V10Mn (space group C2/m), (001) facet, 14.6 Å thick; r²SCAN; average nearest-neighbor distance 2.425 Å; film thickness measured between the outermost atomic centers 13.58 Å; min. internuclear distance 2.142 Å
Si5CGe4 (space group P1), Sb substituting for Ge (site 4 of 4), 1 in 12; r²SCAN; unit-cell parameter a 3.808 Å; cell parameter along the b axis 5.306 Å; lattice constant c 10.05 Å; d_avg (doped site to nearest atom) 2.185 Å; change in average atomic volume 1.884 %
KB2TaO6 (space group Pmn2_1), neutral potassium vacancy, 40 atoms per supercell; AM05; net spin magnetic moment per cell 0.986 μB; maximum spin magnetic moment on a single atom 0.108 μB
K2HTiF7 (space group P21/m), V substituting for Ti, 1 in 4; r²SCAN; ΔE_sub 2.7 eV
Sr3AsClBr2 (space group P4/mmm), iodine-on-bromine substitution, 1/8 substitution; HSE (remark: doubtful: it includes the strain energy of another functional's geometry); ΔE_sub 0.8 eV
BaMgAuSiGe (space group C222_1); GGA-PBEsol (remark: doubtful: it relaxed to a cell whose proportions differ from the given one's by over 8%); average volume per atom 22 Å3/atom
TiTaW4 (space group Cmmm), Hf substituting for Ti, 1 in 6; HSE; DOS within ~0.4 eV of E_F 0.580 states/eV per atom
Y3CuAg2Al3 (space group P-62m); vdW-DF3-opt1 (remark: doubtful: it includes the strain energy of another functional's geometry); formation energy referenced to the P-62m phases of YAgAl and YCuAl -13.59 meV/atom
Ag4Cu3 (space group R-3m); GGA-PBEsol; DOS within ~0.4 eV of E_F 0.279 states/eV per atom
CaZnSi (space group P6_3/mmc), (11-20) facet, 10.4 Å thick; GGA-PBEsol; E_surf 1.3 J/m2
Ti2Ag (space group I4/mmm), Ta substituting for Ag, 1 in 9; SCAN+rVV10; DOS within ~0.4 eV of E_F 0.745 states/eV per atom
SiP (space group R3m), 2D form, N = 4 layers; HSE12; calculated VBM–CBM gap 1.5 eV [expt.: bulk SiP (Cmc21): band gap = 1.71 eV]
Mg2MnSe3 (space group Imm2), (100) surface, 6.3 Å film; GGA-PBEsol (remark: not the ground state); E_surf 0.5 J/m2
Y2Mg3Si2 (space group P-1); HSE; DOS within ~0.4 eV of E_F 0.391 states/eV per atom
tetragonal BiOBr (space group P4/nmm); HSE06+D3; calculated lowest direct band-gap energy E_dir 3.513 eV [expt.: smallest direct gap = 3.0 eV (293 K, optical absorption)]
In2Al4As3Sb3 (space group P3m1), tellurium-on-antimony substitution (site 3 of 3), 1/12 substitution; GGA-PBEsol (remark: doubtful); ΔE_sub -0.1 eV
V3Al (space group Cmmm), neutral vanadium vacancy (next to 4 Al and 10 V), 36 atoms per supercell; HSE; DOS within ~0.4 eV of E_F 0.790 states/eV per atom
cubic perovskite RbNiF3, lithium-on-nickel substitution, 1/6 substitution; GGA-PBEsol (remark: doubtful: the moment doesn't fit the electron count, so bands are partly filled on this k-mesh); calculated largest energy gap near the Fermi level 0.542 eV; calculated E_LUMO − E_HOMO 0.000 eV
Pd3C (space group P6_322); r²SCAN; formation energy 0.1 eV atom⁻¹
Cd4ZnSTe4 (space group Imm2); PET-MAD-S 1.6 (machine-learned potential); polycrystalline shear modulus in the Voigt-Reuss-Hill approximation 15.68 GPa; polycrystalline Young's modulus (Hill) 41.95 GPa; Voigt-Reuss-Hill Poisson ratio ν_VRH 0.337; polycrystalline P-wave velocity 3.396 km s⁻¹; shear sound speed (polycrystalline) 1.683 km s⁻¹; θ_D from elastic constants 177.7 K
Ti4Fe2As3 (space group Amm2); GGA-PBEsol; net magnetization 0.2 μ_B/atom
CoS (space group P-3m1), bismuth-on-cobalt substitution, 1/18 substitution; r²SCAN; unit-cell parameter a 3.536 Å; lattice constant c 5.313 Å; doped-site bond distance d_avg, averaged over the 8 nearest neighbours 2.722 Å; change in average atomic volume 16.74 %
ZrAuAl2 (space group Cmcm), (001) surface, 13.4 Å film; rMS-RPBEl; WF 4.2 eV
CrPd4 (space group I4/m), (001) facet, 7.7 Å thick; GGA-PBEsol (remark: not the ground state); E_surf 1.9 J/m2
Mo4AsP7 (space group P1); PET-OMat-S (machine-learned potential); formation energy -0.5 eV atom⁻¹
MoCoGa (space group F-43m), vanadium-on-molybdenum substitution, 1/8 substitution; HSE (remark: doubtful: it includes the strain energy of another functional's geometry); ΔE_sub -0.2 eV
KNaCd2Sb2 (space group P-3m1), barium-on-potassium substitution, 1/4 substitution; GGA-PBEsol; DOS within ~0.4 eV of E_F 0.158 states/eV per atom
TaNb2Mo3 (space group Cmmm), (010) facet, 9.2 Å thick; HSE; DOS within ~0.2 eV of E_F 0.582 states/eV per atom
Hf8Co4Cu3Rh (space group I4/mmm); r²SCAN; average volume per atom 16 Å3/atom
Mn3Rh (space group Pm-3m), (111) surface, 8.2 Å film; HISS (remark: doubtful: it includes the strain energy of another functional's geometry); E_surf 3.1 J/m2
Au4Al (space group Cmmm), (010) facet, 14.6 Å thick; r²SCAN; WF 5.1 eV
Ru3Co2Ni (space group P3m1), (11-20) facet, 7.9 Å thick; LDA; net magnetization 0.6 μ_B/atom